First-principles data

compound, symmetry, theory, result, lab value
h-BN, P63/mmc, GW (G₀W₀@HSE06), calculated smallest direct gap 6.953 eV, "BN (hexagonal layered, P63/mmc): smallest direct gap 6.36 eV (film, 300 K, photocurrent excitation spectroscopy)"
SrCaAg2Cu2Si4, C222, HSE06, formation energy -0.28 eV atom⁻¹, -